{"formula": "MnP-type PdGe", "measured": "volume = 15.75 Å³/atom (diffraction)", "xc": "DFT-PBE", "atomic volume [Å³ per atom]": 16.6}
{"formula": "hexagonal La2O2S", "sg": "P-3m1, no. 164", "measured": "volume = 19.70 Å³/atom (diffraction)", "xc": "DFT-r2SCAN", "atomic volume [Å³ per atom]": 19.9}
{"formula": "zinc-blende GaP", "sg": "F-43m, no. 216", "measured": "volume = 20.24 Å³/atom (diffraction)", "xc": "vdW-DF3-opt2", "atomic volume [Å³ per atom]": 20.5}
{"formula": "NaBa4Sb3O12", "sg": "Im-3m, no. 229", "measured": "volume = 14.18 Å³/atom (298 K, diffraction)", "xc": "DFT-r2SCAN", "atomic volume [Å³ per atom]": 14.3}
{"formula": "green phase BaEr2CuO5", "measured": "volume = 13.40 Å³/atom (diffraction)", "xc": "BLYP", "atomic volume [Å³ per atom]": 14.3}
{"formula": "cesium cadmium telluride (Cs2Cd3Te4)", "sg": "Ibam, no. 72", "measured": "volume = 37.08 Å³/atom (diffraction)", "xc": "PBE0", "atomic volume [Å³ per atom]": 39.8}
{"formula": "kesterite Cu2ZnGeS4", "sg": "I-4, no. 82", "xc": "DFT-r2SCAN", "atomic volume [Å³ per atom]": 18.6}
{"formula": "tetragonal KO2", "sg": "I4/mmm, no. 139", "measured": "volume = 18.16 Å³/atom (diffraction)", "xc": "DFT-HSE06", "atomic volume [Å³ per atom]": 17.8}
{"formula": "gadolinium gallium oxide (Gd3Ga5O12)", "sg": "Ia-3d, no. 230", "measured": "volume = 11.87 Å³/atom (diffraction)", "xc": "DFT-r2SCAN", "atomic volume [Å³ per atom]": 11.8}
{"formula": "KInS2", "sg": "C2/c", "measured": "volume = 27.91 Å³/atom (diffraction)", "xc": "vdW-DF-cx", "atomic volume [Å³ per atom]": 27.9}
{"formula": "indium bromide (InBr3)", "sg": "C2/m, no. 12", "measured": "volume = 30.33 Å³/atom (diffraction)", "xc": "r2SCAN0", "atomic volume [Å³ per atom]": 32.9}
{"formula": "rock-salt CdO", "measured": "volume = 12.94 Å³/atom (diffraction)", "xc": "DFT-HSE06", "atomic volume [Å³ per atom]": 13.0}
{"formula": "delta-AuSn", "sg": "P63/mmc, no. 194", "measured": "volume = 22.35 Å³/atom (diffraction)", "xc": "MACE-MPA-0 (a learned potential that was trained on PBE), at its own relaxed structure and not DFT's", "atomic volume [Å³ per atom]": 23.9}
{"formula": "Cs2ZnGe3S8", "sg": "P21/c, no. 14", "measured": "volume = 27.55 Å³/atom (293 K, diffraction)", "xc": "DFT-HSE06", "remark": "it relaxed far from the starting structure", "atomic volume [Å³ per atom]": 30.2}
{"formula": "ruthenium vanadium silicide (Ru2VSi)", "sg": "Fm-3m, no. 225", "xc": "RPBE", "atomic volume [Å³ per atom]": 13.3}
{"formula": "antifluorite K2S", "measured": "volume = 33.65 Å³/atom (diffraction)", "xc": "MS2", "atomic volume [Å³ per atom]": 33.5}